RhPdO2 (R-3m): theory against experiment

Lattice constant c: calculated: DFT-r2SCAN 18.09 Å | expt.: 18.101 Å (single crystal, 295 K, single-crystal X-ray diffraction)
Lattice constant a: calculated: DFT-r2SCAN 3.036 Å | expt.: 3.021 Å (powder X-ray diffraction); 3.025 Å (single crystal, 295 K, single-crystal X-ray diffraction); 3.024 Å (295 K, powder X-ray diffraction)
Resistivity at 300 K: calculated: DFT-PBEsol 10.14 μΩ cm; DFT-r2SCAN 13.51 μΩ cm | expt.: 10 μΩ cm (in the basal plane, 300 K, ion-beam-patterned bar)
Highest zone-center phonon (calculated without LO-TO splitting): calculated: PET-OMat-S (machine-learned potential) 640.7 cm⁻¹; DFT-r2SCAN 676.2 cm⁻¹; AM05 674.8 cm⁻¹; DFT-PBEsol 674 cm⁻¹; DFT-HSE06 710.4 cm⁻¹ | expt.: 664 cm⁻¹ (delafossite, A1g, highest of Raman-active modes only, Raman scattering)
Band gap: calculated: WC 0.00 eV; PBEsol+DMFT 0.00 eV; HISS+SOC 0.00 eV; DFT-PBEsol 0.00 eV; AM05 0.00 eV; DFT-r2SCAN 0.00 eV; r2SCAN-L 0.00 eV; DFT-HSE06 0.00 eV; WC+SOC 0.00 eV; mBEEF 0.00 eV; HISS 0.00 eV; rev-vdW-DF2 0.00 eV; HSE12s 0.00 eV; DFT-PBE 0.00 eV | expt.: 0 eV (metallic, no gap)